Simulation summary

Formula & Symmetry & Case & observed & Theory & Remark & Result \\
\hline
cristobalite-type BPO$_{4}$ & - & at 8 GPa & BPO4 (I-4): bulk modulus = 56 GPa (powder, high-pressure X-ray diffraction) & DFT-r2SCAN & - & incompressibility 94 GPa \\
NbRh$_{2}$Cu & Fm$\bar{3}$m & - & - & DFT-r2SCAN & - & DOS within ~0.2 eV of E$_{F}$ 0.262 states/eV per atom; average Fermi velocity 4.744 10⁵ m/s; direction-averaged Drude plasma frequency 3.589 eV; ρ$_{0λ}$ averaged over transport directions 20.83 10⁻¹⁶ Ω m² \\
Y$_{2}$BiSbS$_{6}$ & Pm & - & - & DFT-r2SCAN & doubtful & directional harmonic mean hole mass ⟨1/m$_{h}$*⟩⁻¹ 0.733 m0 \\
AgGaTe$_{2}$O$_{8}$ & C2/m & - & - & r2SCAN50 & - & calculated direct band gap 6.074 eV \\
Zn$_{2}$OS & Cm & - & - & DFT-PBEsol & - & enthalpy of formation -1.08 eV atom⁻¹ \\
WCrB$_{2}$ & Amm2 & - & - & OFR2 & - & enthalpy of formation -0.41 eV atom⁻¹ \\
Hf$_{3}$Cu & P4/mmm & - & - & DFT-HSE06 & without LO-TO splitting & highest Γ-point phonon frequency 148 cm-1 \\
Pb3CdTe4 & Pmmm & +1% biaxial strain in the (001) plane & - & DFT-HSE06 & - & volume 33.4 Å3/atom \\